Computed values

Calculations on hexagonal TaIr<sub>6</sub>GeSi (P-6) with PW91 yield a volume of 14.9 Å³ per atom.

Calculations on orthorhombic platinum cobalt silicide PtCoSi<sub>2</sub> (Pmn2<sub>1</sub>) with PET-OMat-S (machine-learned potential) yield a lowest optical phonon at the zone centre (negative if imaginary) of 83.29 cm⁻¹.

With LDA, we obtain for monoclinic Zr<sub>4</sub>Si<sub>5</sub>P<sub>3</sub> (Pm) a density of 5.072 g/cm³, a mean distance to the nearest neighbour of 2.533 Å, a lattice constant a of 6.171 Å, a lattice constant b of 3.505 Å, a lattice constant c of 9.059 Å and a β of the conventional cell of 91.66 °.

Calculations on monoclinic HfGeSi<sub>2</sub>O<sub>8</sub> (P2/m) with MACE-MPA-0+D3(BJ) (machine-learned potential) yield a shear modulus (Hill average) of 156.1 GPa and a Young's modulus (Hill average) of 389.7 GPa.

With GGA-PBE, we obtain for Hf3Ge3N8 (R3) a mean electron mass of 0.32 electron masses.

With GGA-PBE, we obtain for trigonal indium gallium phosphide In<sub>2</sub>GaP<sub>3</sub> (P3m1) a calculated band gap of 0.60 eV.

With GGA-PBEsol, we obtain for trigonal magnesium zinc oxide Mg<sub>2</sub>ZnO<sub>3</sub> (P-3m1) (-1.5% uniaxial deformation along [0001], cell otherwise fixed) a lowest optical phonon at the zone centre (negative if imaginary) of 150.1 cm⁻¹, a mean electronic relative permittivity of 3.692, a long-wavelength refractive index (mean over directions) of 1.922 and a birefringence (extraordinary less ordinary index) of -0.029.

With PET-MAD-S 1.6 (machine-learned potential), we obtain for cubic intermetallic CdPd<sub>2</sub> (Fd-3m) an energy of formation of -0.23 eV per atom.

Calculations on rhombohedral Be<sub>2</sub>KBO<sub>3</sub>F<sub>2</sub> (R-3c) (+2.4% uniaxial strain parallel to [0001]) with GGA-PBEsol yield a calculated band gap of 6.04 eV. When unstrained Be2KBO3F2 (R32) is measured, the optical gap is 8.45 eV (UV absorption edge).

With PET-OMAD-S (machine-learned potential), we obtain for Pd5Ge2Si3 (C2/m) (at 2 GPa) a volume of 15.2 Å³ per atom.

With r²SCAN, we obtain for κ-carbide AlFe<sub>3</sub>C a net moment of 1.16 μB per atom.

Calculations on tetragonal barium aluminum hafnium oxide BaAl<sub>2</sub>HfO<sub>6</sub> (P4/mmm) with revPBE yield a hole mass (harmonic mean over directions) of 2.251 m_e.

With rSCAN, we obtain for tetragonal hafnium silver germanide HfAgGe (I4/mmm) (remark: doubtful: it includes the strain energy of another functional's geometry) an energy of formation of -0.40 eV per atom.

Calculations on orthorhombic ordered Zn<sub>0.875</sub>Hg<sub>0.125</sub>Se<sub>0.75</sub>Te<sub>0.25</sub> (Amm2) (using the Cd<sub>7</sub>HgSe<sub>6</sub>Te<sub>2</sub> cell parameters) with r²SCAN+D3(BJ) yield a calculated band gap of 0.60 eV.

With SevenNet-l3i5+D3(BJ) (machine-learned potential), we obtain for LaYCr2O6 (R3) (at 5 GPa) a volume of 11.4 Å³ per atom.

With GGA-PBEsol, we obtain for orthorhombic cesium selenide Cs<sub>2</sub>Se<sub>3</sub> (Cmc2<sub>1</sub>) (using the Cs<sub>2</sub>Te<sub>3</sub> cell parameters) a mean distance to the nearest neighbour of 2.873 Å and a mean distance from the Se site to its first shell of neighbours of 2.388 Å.